rutile GeO₂; r²SCAN; clamped-ion permittivity ε∞ computed with the r2SCAN functional 3.99 [experiment: electronic permittivity 4.4 (along c)]
K3Sr2SbO6 in C2/m; r²SCAN; clamped-ion permittivity ε∞ computed with the r2SCAN functional 3.13
Al₂Y₄O₉ in #14; r²SCAN; clamped-ion permittivity ε∞ computed with the r2SCAN functional 3.43
BiCsO₂ in #15; r²SCAN; clamped-ion permittivity ε∞ computed with the r2SCAN functional 3.62
Mg₄Se₃S in #215; r²SCAN; clamped-ion permittivity ε∞ computed with the r2SCAN functional 4.13
CuLaBaTe₃ in #62; r²SCAN; clamped-ion permittivity ε∞ computed with the r2SCAN functional 7.58
barium tetragermanate-type BaSi₄O₉ in #150; r²SCAN; clamped-ion permittivity ε∞ computed with the r2SCAN functional 2.86
Bi₂OSe₂ in #129; r²SCAN; clamped-ion permittivity ε∞ computed with the r2SCAN functional 16.73